Computed values

## GeSi$_6$C (R3m, No. 160), +2.4% uniaxial strain along [1-100]
PBEsol results
remark: without LO-TO splitting
top optical phonon: 733 cm-1

## AlIn$_3$As$_2$Sb$_2$ (P3m1, No. 156), -2% uniaxial strain along [0001]
GAM results
remark: without LO-TO splitting
top optical phonon: 318 cm-1

## InSc$_3$N$_4$ (Pmmm, No. 47)
PBEsol results
remark: without LO-TO splitting
top optical phonon: 597 cm-1

## CuCo$_3$Nb$_2$ (R$\bar{3}$m, No. 166)
SevenNet-l3i5 (machine-learned potential) results
remark: without LO-TO splitting
top optical phonon: 350 cm-1

## CsCl-type ruthenium aluminide, +3% shear strain between [001] and [110]
optB88-vdW results
remark: without LO-TO splitting
top optical phonon: 316 cm-1

## aluminum diboride (P6/mmm, No. 191), +0.5% uniaxial strain along [0001]
HISS results
remark: without LO-TO splitting
top optical phonon: 1042 cm-1
measured: unstrained AlB2 (hexagonal AlB2-type, P6/mmm): highest zone-centre phonon = 980 cm⁻¹ (Raman scattering)

## RbMgZnBO3Br2 (R3)
SevenNet-l3i5 (machine-learned potential) results
remark: without LO-TO splitting
top optical phonon: 1204 cm-1

## Ta3W2Co (P4/mmm)
HSE06 results
remark: without LO-TO splitting
top optical phonon: 235 cm-1

## MgZr2Rh (P4mm), at 6 GPa
HISS results
remark: without LO-TO splitting
top optical phonon: 318 cm-1

## TaTi$_7$C$_4$ (R3m, No. 160)
PBEsol results
remark: without LO-TO splitting
top optical phonon: 740 cm-1

## PdPtTe$_4$ (P2$_1$/c, No. 14)
r2SCAN+rVV10 results
remark: without LO-TO splitting
top optical phonon: 158 cm-1

## normal spinel magnesium aluminate, +2% uniaxial strain along [110], other dimensions held
r2SCAN results
remark: without LO-TO splitting
top optical phonon: 753 cm-1
measured: unstrained MgAl2O4 (cubic spinel, Fd-3m): highest zone-centre phonon = 768 cm⁻¹ (single crystal, confocal Raman)